Cu2As (P4/nmm): theory against experiment

Lattice constant c: calculated: PBEsol 5.855 Å; PBE 5.935 Å; r2SCAN 5.873 Å | experiment: 5.942 Å (diffraction)
Lattice constant a: calculated: r2SCAN 3.779 Å; PBE 3.824 Å; PBEsol 3.75 Å | experiment: 3.788 Å (diffraction)
Volume: calculated: HSE06 14.24 Å³/atom; LDA 13.48 Å³/atom; PET-OMAD-S (machine-learned potential) 13.74 Å³/atom; mBEEF 13.6 Å³/atom; PET-MAD-S 1.6 (machine-learned potential) 13.92 Å³/atom; r2SCAN 13.98 Å³/atom; PET-OMat-S (machine-learned potential) 14.32 Å³/atom; optB86b-vdW 14.19 Å³/atom; r²SCAN+rVV10 13.8 Å³/atom; PBEsol 13.72 Å³/atom; MACE-MPA-0 (machine-learned potential) 14.47 Å³/atom; PBE 14.47 Å³/atom | experiment: 14.21 Å³/atom (diffraction)